Relaxed structures from a DFT study of vanadium (V, which isn't a vacancy) on Pb's site in PbZrO3 (Pbam)

They can include metastable forms and reference structures, such as a clean host or a free molecule. Learned potentials proposed many of the starting structures, and made any amorphous part.

A periodic cell (48 O, 15 Pb, 1 V and 16 Zr atoms, charge -2, net moment 3 μB), relaxed in DD-RSH-CAM:
80
Lattice="-5.9157 0 8.2202 5.9157 0 8.2202 0 11.8259 0" pbc="T T T"
O 0.285 2.703 2.035
Zr 1.407 4.492 2.039
O -0.063 5.833 2.025
O -0.142 8.9 1.973
O -0.127 11.59 2.005
Zr -1.399 7.343 2.065
O -1.139 1.197 4.107
V 0.373 2.623 4.106
O 1.685 4.263 4.107
Pb -1.858 4.361 4.108
O -1.691 7.408 4.108
Pb 1.828 7.742 4.107
O 1.261 10.189 4.107
Pb -1.072 10.583 4.106
O -2.832 3.01 5.942
O 2.811 8.758 6.007
O 2.968 0.025 6.117
Zr -1.398 7.343 6.15
Zr 4.406 1.42 6.183
Zr -1.509 1.466 6.167
O 0.285 2.704 6.178
O 3.259 3.139 6.206
Zr 1.406 4.492 6.177
O -0.063 5.834 6.19
O -3.115 8.763 6.161
O -0.14 8.899 6.242
Zr -4.358 10.441 6.195
Zr 1.609 10.433 6.159
O -0.125 11.593 6.212
O -2.921 11.819 6.187
O 2.927 5.874 6.446
O -3.075 5.996 6.493
Pb 4.162 4.482 7.908
Pb -1.08 10.222 7.915
Pb -4.019 7.475 8.113
O -1.259 1.485 8.203
O 4.655 1.479 8.232
Pb -4.719 1.798 8.193
Pb 1.195 1.791 8.241
O -4.309 4.135 8.208
O 1.602 4.134 8.227
O -1.67 7.593 8.238
O 4.244 7.594 8.196
O -4.614 10.25 8.218
O 1.307 10.25 8.215
Pb 1.895 7.48 8.327
Pb -1.77 4.482 8.515
Pb 4.832 10.221 8.52
O 2.84 5.998 9.944
O -2.989 5.873 9.986
O 0.238 2.744 10.142
O -0.112 5.793 10.118
O -2.658 3.136 10.229
Zr 1.552 10.44 10.241
O -2.952 0.025 10.313
Zr -1.515 1.417 10.251
Zr 4.406 1.464 10.266
Zr 1.477 4.494 10.342
Zr -1.39 7.391 10.288
O 2.8 8.762 10.277
Zr -4.308 10.429 10.275
O 2.991 11.82 10.252
O -3.108 8.755 10.424
O -0.073 8.875 10.416
O 3.081 3.006 10.498
O -0.028 11.754 10.486
O -1.259 1.766 12.327
Pb 1.133 1.75 12.305
O 0.92 4.136 12.325
Pb -1.685 4.168 12.325
O -1.747 7.256 12.327
Pb 1.839 7.805 12.327
O 1.419 10.152 12.328
Pb -0.997 10.297 12.344
O -0.077 8.877 14.234
O -0.031 11.748 14.165
Zr 1.476 4.49 14.306
Zr -1.392 7.389 14.367
O 0.231 2.754 14.523
O -0.115 5.791 14.538

A periodic cell (48 O, 15 Pb, 1 V and 16 Zr atoms, charge -3, net moment 4 μB), relaxed in DD-RSH-CAM with forces of up to 0.11 eV/Å left:
80
Lattice="-5.9157 0 8.2202 5.9157 0 8.2202 0 11.8259 0" pbc="T T T"
O 0.077 2.997 1.728
O -0.141 9.032 1.797
Zr 1.413 4.428 2.044
O 0.225 0.224 2.051
Zr -1.343 7.398 2.067
O 0.103 5.999 2.185
V 0.276 0.28 4.106
O -1.282 1.703 4.108
O 1.683 4.267 4.108
Pb -1.869 4.573 4.107
Pb 1.894 7.188 4.099
O -1.573 7.621 4.108
O 1.521 10.425 4.107
Pb -1.961 10.521 4.109
O 3 5.955 5.816
O -2.822 5.865 5.888
O 0.098 5.996 6.037
Zr 4.383 1.447 6.136
Zr -1.344 7.402 6.146
O 0.224 0.219 6.161
Zr -1.502 1.502 6.186
Zr 1.412 4.433 6.17
Zr 1.576 10.36 6.195
O -2.804 11.765 6.176
O -3.186 8.674 6.304
O 3.057 11.774 6.269
O -2.812 3.05 6.398
O 3.11 3.096 6.363
O 2.804 8.77 6.377
O -0.139 9.032 6.416
O 0.078 2.996 6.489
Pb 1.159 1.429 8.064
O -4.689 10.59 8.122
O -1.171 1.307 8.249
O 4.739 1.319 8.186
Pb -1.794 4.292 8.176
Pb 4.124 4.282 8.246
O -4.12 4.756 8.22
O 1.798 4.755 8.216
O -1.739 7.187 8.21
O 4.178 7.187 8.226
Pb -4.079 7.49 8.165
Pb -1.127 10.287 8.221
Pb 4.796 10.273 8.203
Pb 1.842 7.48 8.26
O 1.222 10.593 8.314
Pb -4.759 1.429 8.368
O 3.105 3.054 10.039
O -0.255 9.05 10.044
O 0.075 2.975 10.109
O -2.807 3.096 10.07
O 2.725 8.677 10.135
O -3.119 8.765 10.071
Zr 4.412 1.502 10.25
Zr -1.382 7.354 10.246
Zr -4.343 10.361 10.237
O -2.855 11.768 10.167
Zr -1.534 1.452 10.296
Zr 1.403 4.428 10.268
O 0.108 6.015 10.347
O 3.106 11.77 10.262
Zr 1.516 10.36 10.418
O 0.078 0.096 10.636
O 3.089 5.871 10.553
O -2.912 5.954 10.623
Pb 1.252 1.259 12.328
O -1.55 1.779 12.327
Pb -1.879 4.231 12.332
O 1.71 4.3 12.328
Pb 1.875 7.389 12.32
O -1.6 7.751 12.328
O 0.84 9.712 12.325
Pb -1.332 10.129 12.302
O 0.082 0.098 14.029
Zr 1.517 10.359 14.231
O 0.105 6.012 14.309
Zr 1.402 4.429 14.387
Zr -1.382 7.355 14.403
O 0.073 2.978 14.546
O -0.239 9.037 14.621

A periodic cell (48 O, 15 Pb, 1 V and 16 Zr atoms, charge -3, net moment 2 μB), relaxed in DD-RSH-CAM with forces of up to 0.12 eV/Å left:
80
Lattice="-5.9157 0 8.2202 5.9157 0 8.2202 0 11.8259 0" pbc="T T T"
O 0.08 5.975 1.848
Zr 1.389 4.478 2.036
O -0.186 8.913 1.996
O 0.212 2.761 2.068
Zr -1.419 7.299 2.073
O -0.136 11.607 2.052
Pb -1.937 4.464 4.031
O -1.218 1.26 4.128
V 0.236 2.744 4.129
O 1.628 4.308 4.112
O -1.655 7.375 4.129
Pb 1.816 7.741 4.106
O 1.257 10.174 4.101
Pb -1.088 10.591 4.07
O 2.806 8.757 6.001
O 2.965 0.032 6.056
O -3.1 8.765 6.11
Zr 1.61 10.442 6.149
Zr 4.411 1.421 6.181
Zr -1.512 1.466 6.181
O 0.244 2.738 6.196
O 3.255 3.178 6.177
Zr 1.414 4.501 6.189
Zr -1.395 7.374 6.183
O -0.135 8.927 6.25
Zr -4.364 10.421 6.21
O -0.112 11.61 6.185
O -0.01 5.897 6.279
O -2.891 11.758 6.257
O -3 2.821 6.392
O 2.927 5.908 6.495
O -3.038 5.96 6.526
Pb 4.265 4.433 7.872
Pb -1.089 10.289 7.893
Pb -4.549 1.863 8.011
O -1.184 1.379 8.233
O 4.504 1.49 8.216
Pb 1.233 1.796 8.248
O 1.569 4.115 8.232
O -4.375 4.194 8.213
Pb -4.047 7.376 8.246
Pb 1.892 7.424 8.227
O 4.264 7.673 8.185
O -4.642 10.236 8.235
O 1.312 10.321 8.214
O -1.668 7.611 8.253
Pb -1.789 4.514 8.429
Pb 4.811 10.15 8.507
O 2.843 6.021 9.791
O -2.97 5.883 9.942
O -0.08 5.826 10.131
Zr -1.542 1.43 10.241
Zr 4.422 1.465 10.227
O 0.247 2.721 10.155
O -2.694 3.121 10.166
Zr 1.571 10.411 10.241
Zr 1.505 4.516 10.324
Zr -1.371 7.396 10.288
O 2.812 8.772 10.326
Zr -4.327 10.433 10.273
O -2.921 11.809 10.328
O 2.974 11.816 10.302
O -3.146 8.728 10.416
O -0.097 8.919 10.436
O 3.034 2.976 10.467
O -0.003 11.785 10.579
Pb 1.15 1.707 12.129
O -1.259 1.794 12.311
O 0.855 4.134 12.306
Pb -1.612 4.172 12.332
O -1.753 7.247 12.323
O 1.408 10.158 12.344
Pb -0.997 10.351 12.301
Pb 1.848 7.814 12.378
O -0.073 8.886 14.242
O -0.013 11.783 14.174
Zr 1.507 4.471 14.264
Zr -1.38 7.398 14.36
O -0.111 5.792 14.494
O 0.152 2.817 14.569

A periodic cell (48 O, 16 Pb and 16 Zr atoms), relaxed in DD-RSH-CAM with forces of up to 0.14 eV/Å left:
80
Lattice="-5.9157 0 8.2202 5.9157 0 8.2202 0 11.8259 0" pbc="T T T"
O -0.004 11.823 1.683
Zr 1.418 4.49 2.045
O -0.227 9.02 2.048
O 0.217 2.822 2.06
O 0.017 5.926 2.096
Zr -1.418 7.321 2.051
O -1.238 1.502 4.111
O 1.647 4.173 4.105
Pb 1.879 7.424 4.149
O -1.647 7.665 4.107
O 1.222 10.343 4.106
Pb 1.136 1.826 4.183
Pb -1.86 4.39 4.24
Pb -1.141 10.005 4.162
O -2.96 5.92 5.799
O 2.954 5.919 5.797
O 0.199 2.856 6.095
O -0.021 5.902 6.091
O -0.206 8.986 6.103
O -2.983 0.018 6.21
O 2.963 0.004 6.183
Zr -1.53 1.395 6.168
Zr 4.371 1.418 6.155
O -2.72 3.123 6.171
O 3.18 3.107 6.167
Zr 1.407 4.489 6.198
Zr -1.402 7.353 6.198
O -3.189 8.723 6.162
O 2.74 8.735 6.191
Zr -4.386 10.416 6.159
Zr 1.534 10.429 6.159
O -0.007 0.006 6.382
O -1.312 1.743 8.217
O 4.602 1.754 8.211
Pb -1.807 4.081 8.229
Pb 4.103 4.101 8.249
O -4.171 4.45 8.216
O 1.74 4.448 8.222
O -1.744 7.395 8.218
O 4.175 7.372 8.216
Pb 1.82 7.751 8.237
O -4.601 10.072 8.215
O 1.296 10.107 8.216
Pb -4.837 1.488 8.255
Pb -4.121 7.737 8.259
Pb 4.82 10.334 8.327
Pb 1.1 1.528 8.382
Pb -1.083 10.307 8.353
O 0.003 0.014 9.922
O 2.951 0.022 10.174
O -2.744 3.091 10.227
O 3.161 3.079 10.198
O -3.181 8.742 10.222
O 2.759 8.769 10.199
O -2.952 11.82 10.193
Zr -1.567 1.441 10.306
Zr 4.379 1.454 10.308
O 0.244 2.804 10.265
Zr 1.44 4.524 10.276
O -0.008 5.909 10.332
Zr -1.417 7.321 10.264
O -0.241 9.035 10.261
Zr -4.37 10.398 10.307
Zr 1.566 10.398 10.312
O -2.959 5.926 10.596
O 2.956 5.923 10.561
O -1.209 1.485 12.324
O 1.648 4.162 12.331
O -1.649 7.675 12.321
O 1.216 10.361 12.327
Pb 1.159 1.822 12.359
Pb -1.882 4.423 12.393
Pb 1.873 7.418 12.44
Pb -1.161 10.012 12.374
O 0.221 2.832 14.339
O 0.006 5.924 14.302
O -0.21 8.992 14.316
Zr 1.402 4.488 14.418
Zr -1.417 7.349 14.414
O 0.002 0.01 14.699
